O6 Te1 Y2 (R-3, No. 148), (10-11) surface, film thickness 4.9 Å
functional: DFT-PBE
valence band maximum below the vacuum level: 5.7 eV

monoclinic zirconia (P2<sub>1</sub>/c, No. 14), (100) surface, film thickness 15.2 Å
functional: DFT-PBE
valence band maximum below the vacuum level: 7.2 eV

Bi1 Rb3, (0001) surface slab, ~12 Å thick, outermost Rb replaced by Na
functional: WC
valence band maximum below the vacuum level: 3.1 eV

alpha-germanium selenide (Pnma, No. 62), free-standing 2D crystal, N = 3 layers
functional: DFT (LDA)
valence band maximum below the vacuum level: 4.7 eV
expt.: GeSe (orthorhombic layered, Pnma): ionisation energy 5.48 eV (XPS)

Hg1 Se1 Te2 Zn2 (Imm2, No. 44), (100) surface, film thickness 8.6 Å
functional: DFT-PBE
valence band maximum below the vacuum level: 5.2 eV

antifluorite Mg2Sn (Fm-3m), (111) surface, 15.6 Å film
functional: DFT-r2SCAN
valence band maximum below the vacuum level: 3.4 eV

wurtzite AlP (P63mc), (11-20) surface, 13.5 Å film
functional: DFT (LDA)
valence band maximum below the vacuum level: 5.9 eV

periclase (magnesium oxide), (001) surface, film thickness 8.4 Å
functional: PBE+D3(BJ)
valence band maximum below the vacuum level: 5.3 eV
expt.: MgO (Fm-3m): ionisation energy 6.7 eV (MIES)

ordered Ga<sub>0.75</sub>Al<sub>0.25</sub>As (Cm, No. 8), (010) surface, film thickness 6.1 Å
functional: DFT-PBE
valence band maximum below the vacuum level: 5.1 eV

HfSSe (P3m1), sheet, 1 layer
functional: PBE+D3(BJ)
valence band maximum below the vacuum level: 5.7 eV

zincite (zinc oxide), (10-10) surface, film thickness 8.4 Å
functional: PBE+U
valence band maximum below the vacuum level: 6.2 eV
expt.: ionisation energy 7.82 eV ((10-10) face)

SiO<sub>2</sub> (silica) (I-4, No. 82), (110) surface, film thickness 6.3 Å
functional: PBE+D3
valence band maximum below the vacuum level: 8.1 eV
expt.: SiO2 (amorphous): ionisation energy 9.4 eV

WZ indium phosphide, (10-10) surface, film thickness 10.9 Å
functional: DFT-PBE
valence band maximum below the vacuum level: 5.2 eV
expt.: InP (F-43m): ionisation energy 5.7 eV (photoemission threshold)

chalcopyrite-type LiPN<sub>2</sub>, (110) surface, film thickness 4.8 Å
functional: PBE+D3(BJ)
valence band maximum below the vacuum level: 5.6 eV

Al1 As2 B1 (R3m, No. 160), (11-20) surface, film thickness 9.3 Å
functional: DFT-PBE
valence band maximum below the vacuum level: 4.9 eV

BiSbTe3 (R3m), sheet, 3 layers
functional: r2SCAN+D4
remark: doubtful
valence band maximum below the vacuum level: 4.9 eV